[DFT-PBEsol] cubic BaTiO₃ [No. 221]: formation energy from the elements = -3.22 eV atom⁻¹ [lab value: BaTiO3 (P4mm): formation enthalpy = -1659.8 kJ/mol (298 K)]
[DFT-PBE] CdMg4SSe4 [Imm2]: formation energy from the elements = -1.14 eV atom⁻¹
[vdW-DF-C09] NaAg₃I₄ [No. 215]: formation energy from the elements = -0.70 eV atom⁻¹
[PET-MAD-S 1.6 (machine-learned potential)] ordered SnS₀.₄Te₀.₆ [No. 139]: formation energy from the elements = -0.29 eV atom⁻¹
[DFT-r2SCAN] GeSnSTe [No. 123]: formation energy from the elements = -0.11 eV atom⁻¹
[PET-OMat-S+D3(BJ) (machine-learned potential)] CdHg3S4 [P3m1]: formation energy from the elements = -0.31 eV atom⁻¹
[DFT-PBEsol] NaTlSb₂Se₄ [No. 12]: formation energy from the elements = -0.49 eV atom⁻¹
[DFT-PBEsol] Zr₂OsCo₃ [No. 166] (remark: doubtful: it includes the strain energy of another functional's geometry): formation energy from the elements = -0.34 eV atom⁻¹
[DFT-PBE] ScIn2GaO6 [R3]: formation energy from the elements = -2.03 eV atom⁻¹
[DFT (LDA)] ZrTiSn₂Se₈ [No. 10]: formation energy from the elements = -0.77 eV atom⁻¹
[DFT (LDA)] MnFePdNi₉ [No. 38] (remark: doubtful: it includes the strain energy of another functional's geometry): formation energy from the elements = 0.00 eV atom⁻¹
[BLYP] Pd₂Ni₂GeSi₃ [No. 6] (remark: doubtful: it includes the strain energy of another functional's geometry): formation energy from the elements = -0.20 eV atom⁻¹
[PET-OMat-S+D3(BJ) (machine-learned potential)] CuAsCl4 [C2/m]: formation energy from the elements = -0.72 eV atom⁻¹
[WC] CuCd₂GaSe₄ [No. 8]: formation energy from the elements = -0.45 eV atom⁻¹
[DFT-PBE] ordered Si₀.₅Ge₀.₅ [No. 44]: formation energy from the elements = 0.02 eV atom⁻¹
[DFT (LDA)] Pb3SnTi2O9 [Cmmm]: formation energy from the elements = -2.35 eV atom⁻¹
[r2SCAN+rVV10] TiMoSTe3 [P3m1] (remark: doubtful: it includes the strain energy of another functional's geometry): formation energy from the elements = -0.70 eV atom⁻¹
[optB86b-vdW] NbWS₂Te₂ [No. 156] (remark: doubtful: it includes the strain energy of another functional's geometry): formation energy from the elements = -0.61 eV atom⁻¹
[AM05] Ba₂TiPbO₆ [No. 123] (remark: doubtful: it includes the strain energy of another functional's geometry): formation energy from the elements = -2.44 eV atom⁻¹
[DFT-PBE] SrCaNCl [R3m]: formation energy from the elements = -1.49 eV atom⁻¹
[DFT-PBEsol] TaMn₂ [No. 194]: formation energy from the elements = -0.27 eV atom⁻¹ [lab value: formation enthalpy = -43.51 kJ/mol, or -0.1503 eV/atom (C14 Laves, MgZn2-type, high-temperature direct synthesis calorimetry)]
[PBE+D3(BJ)] SbNbSe₂Te₂ [No. 187]: formation energy from the elements = -0.35 eV atom⁻¹
[PBE+D3] InSb₃Se₆ [No. 160] (remark: doubtful: it includes the strain energy of another functional's geometry): formation energy from the elements = -0.34 eV atom⁻¹
[PET-OMAD-S (machine-learned potential)] rock-salt ZnS [No. 225]: formation energy from the elements = -0.56 eV atom⁻¹ [lab value: ZnS (β, F-43m): formation enthalpy = -203 kJ/mol]
[PET-OMat-S (machine-learned potential)] FeNiB₂ [No. 119]: formation energy from the elements = -0.31 eV atom⁻¹
[PW91] Pb₂ZrHfO₆ [No. 107] (remark: doubtful: it includes the strain energy of another functional's geometry): formation energy from the elements = -2.51 eV atom⁻¹
[DFT-PBE] PbSnO2S [P4/mmm]: formation energy from the elements = -0.83 eV atom⁻¹
[DFT-PBE] GaScO₃ [No. 148]: formation energy from the elements = -2.64 eV atom⁻¹
[DFT (LDA)] Cr4OS3I4 [Pmm2]: formation energy from the elements = -0.87 eV atom⁻¹
[DFT (LDA)] MgCdSSe [No. 25]: formation energy from the elements = -0.94 eV atom⁻¹
[DFT-PBEsol] Hg₂AsBr [No. 156]: formation energy from the elements = -0.11 eV atom⁻¹
[PBE+U] Bi₂Ti₂Cr₂O₁₁ [No. 12]: formation energy from the elements = -2.40 eV atom⁻¹